Computed values

Q: What does DFT-r2SCAN give for Cu2MgSiS4 (Pmn21)?
A: The cell parameter a is 7.538 Å, the b lattice parameter is 6.399 Å and the c lattice constant is 6.166 Å.
When Cu2MgSiS4 (Pmn21) is measured, a = 7.563, b = 6.448, c = 6.179 Å (single crystal, single-crystal X-ray diffraction, on the paper's own axes).

Q: What does revPBE+D3 give for Na$_2$In$_2$SiS$_6$ (Cc, #9)?
A: The cell parameter a is 12.080 Å, the b lattice parameter is 7.570 Å, the c lattice constant is 12.065 Å and the ∠(a, c) is 109.15 °.

Q: What does revTPSS give for Ba$_3$ThSe$_7$ (Imm2, #44)?
A: The cell parameter a is 5.829 Å, the b lattice parameter is 12.507 Å and the c lattice constant is 9.549 Å.

Task: estimate the DFT-PBEsol result for pyrochlore Y$_2$Ti$_2$O$_7$.
Answer: cell parameter a 10.047 Å
In experiments on it, a = 10.095 Å (pyrochlore, X-ray diffraction).

Task: estimate the DFT-PBEsol result for chalcopyrite AgInTe$_2$.
Answer: cell parameter a 6.432 Å and c lattice constant 12.763 Å
In the lab, it shows a = 6.42, c = 12.59 Å (chalcopyrite, 298 K).

Q: What does HSEsol give for BaGa$_2$Ge$_2$O$_8$ (P2$_1$/c, #14)?
A: The cell parameter a is 8.714 Å, the b lattice parameter is 9.875 Å, the c lattice constant is 9.336 Å and the ∠(a, c) is 90.38 °.

Task: estimate the LAK result for Sc$_5$Ga$_3$ (P6$_3$/mcm, #193).
Answer: cell parameter a 8.167 Å and c lattice constant 5.967 Å
In the lab, it shows a = 8.067, c = 6.036 Å (Si3Mn5 type).

Q: What does HSEsol give for zircon-type DyVO$_4$?
A: The cell parameter a is 7.064 Å and the c lattice constant is 6.206 Å.
In the lab, it shows a = 7.143, c = 6.313 Å (zircon).

Task: estimate the PBE0 result for Pd2HfIn (Fm-3m).
Answer: cell parameter a 6.552 Å
Experiment gives it a = 6.534 Å (polycrystal, powder X-ray diffraction).

Q: What does BEEF-vdW give for CsCl-type PdAl?
A: The cell parameter a is 3.088 Å.
In experiments on it, a = 3.053 Å (B2, high-temperature phase, 560-700 C).

Q: What does B3LYP give for Pd2ZrGa (Fm-3m)?
A: The cell parameter a is 6.501 Å.
In experiments on it, a = 6.375 Å (polycrystal, powder XRD).

Task: estimate the r2SCANh result for NdIr$_2$ (Fd$\bar{3}$m, #227).
Answer: cell parameter a 7.630 Å
In the lab, NdIr2 (Fd-3m) shows a = 7.605 Å (C15 Cu2Mg type).

Q: What does AM05 give for InBr (Cmcm, #63)?
A: The cell parameter a is 4.539 Å, the b lattice parameter is 12.219 Å and the c lattice constant is 4.556 Å.
Experimentally, it has a = 4.46, b = 12.39, c = 4.73 Å (diffraction, on the paper's own axes).

Task: estimate the DFT-PBE result for Bi$_{12}$GeO$_{20}$ (I23, #197).
Answer: cell parameter a 10.336 Å
Measurements on Bi12GeO20 (I23) find a = 10.143 Å (cubic, single crystal).

Task: estimate the DFT-PBE result for Rh$_2$TiSn (I4/mmm, #139).
Answer: cell parameter a 4.146 Å and c lattice constant 7.379 Å

Task: estimate the SCAN result for PbVO3Cl (Pnma).
Answer: cell parameter a 10.138 Å, b lattice parameter 5.261 Å and c lattice constant 7.156 Å
Measurements on it find a = 10.022, b = 5.288, c = 7.171 Å (single crystal, 153 K, single-crystal X-ray diffraction, on the paper's own axes).

Task: estimate the r2SCAN0 result for SbSBr (Pnma, #62).
Answer: cell parameter a 8.498 Å, b lattice parameter 3.956 Å and c lattice constant 10.031 Å
When SbSBr (Pnma) is measured, a = 8.26, b = 3.97, c = 9.79 Å (diffraction, on the paper's own axes).

Task: estimate the revPBE+D3 result for Ba$_2$SmInSe$_5$ (Cmc2$_1$, #36).
Answer: cell parameter a 4.279 Å, b lattice parameter 18.667 Å and c lattice constant 13.212 Å
In experiments on it, a = 4.287, b = 18.805, c = 13.25 Å (153 K, diffraction, on the paper's own axes).

Q: What does r2SCANh give for γ-CuI (F-43m)?
A: The cell parameter a is 6.040 Å.
Experimentally, it has a = 6.05 Å.

Q: What does rVV10 give for wurtzite-derived Zn$_2$PN$_3$?
A: The cell parameter a is 9.442 Å, the b lattice parameter is 5.523 Å and the c lattice constant is 5.018 Å.
Experiment gives it a = 9.378, b = 5.477, c = 4.924 Å (powder X-ray diffraction, on the paper's own axes).

Q: What does MS2 give for LaRhO3 (Pnma)?
A: The cell parameter a is 5.732 Å, the b lattice parameter is 7.884 Å and the c lattice constant is 5.494 Å.
As measured, it has a = 3.94 Å (perovskite type, on the paper's own axes).

Q: What does MS2 give for TlCl (Pm$\bar{3}$m, #221)?
A: The cell parameter a is 3.812 Å.
Experimentally, TlCl (Pm-3m) has a = 3.83 Å (CsCl type, 298 K).

Task: estimate the BEEF-vdW result for C15 LaRh$_2$ (Fd$\bar{3}$m, #227).
Answer: cell parameter a 7.745 Å
Experimentally, it has a = 7.646 Å (C15, X-ray diffraction).

Q: What does DFT-r2SCAN give for Cr$_5$Ge$_3$ (I4/mcm, #140)?
A: The cell parameter a is 9.738 Å and the c lattice constant is 4.972 Å.
When Cr5Ge3 (I4/mcm) is measured, a = 9.41, c = 4.783 Å (D8_m (W5Si3 type)).

Q: What does B3LYP give for NaCrSi2O6 (C2/c)?
A: The cell parameter a is 9.683 Å, the b lattice parameter is 8.780 Å, the c lattice constant is 5.331 Å and the ∠(a, c) is 108.15 °.
In experiments on it, a = 9.567, b = 8.695, c = 5.263 Å (10 K, neutron powder diffraction, on the paper's own axes).

Q: What does r2SCAN+D3 give for KH (Fm$\bar{3}$m, #225)?
A: The cell parameter a is 5.602 Å.
Experiment gives it a = 5.71 Å (rock salt).

Q: What does vdW-DF2 give for orthorhombic Ni$_2$Si (remark: it relaxed far from the starting structure)?
A: The cell parameter a is 5.928 Å, the b lattice parameter is 3.558 Å and the c lattice constant is 6.976 Å.
As measured, Ni2Si (Pnma) has a = 5.001, b = 3.727, c = 7.054 Å (powder, Guinier X-ray diffraction, on the paper's own axes).

Q: What does DFT (LDA) give for orthoferrite SmFeO$_3$ (Pnma, #62)?
A: The cell parameter a is 5.380 Å, the b lattice parameter is 7.414 Å and the c lattice constant is 5.202 Å.
When it is measured, a = 5.595, b = 7.707, c = 5.399 Å (powder XRD, on the paper's own axes).

Task: estimate the LAK result for Rb2Zn3(SeO3)4 (P21/c).
Answer: cell parameter a 14.240 Å, b lattice parameter 6.998 Å, c lattice constant 14.813 Å and ∠(a, c) 94.43 °

Q: What does PBE+D3 give for C15 ScNi$_2$?
A: The cell parameter a is 6.824 Å.
In the lab, it shows a = 6.926 Å (diffraction).

Task: estimate the vdW-DF3-opt2 result for Tl$_3$AsS$_4$ (Pnma, #62).
Answer: cell parameter a 8.888 Å, b lattice parameter 10.805 Å and c lattice constant 9.118 Å
Measurements on it find a = 8.894, b = 10.855, c = 9.079 Å (diffraction, on the paper's own axes).

Task: estimate the DFT-r2SCAN result for CsCl-type ScPd.
Answer: cell parameter a 3.294 Å
Measurements on ScPd (Pm-3m) find a = 3.283 Å (CsCl type).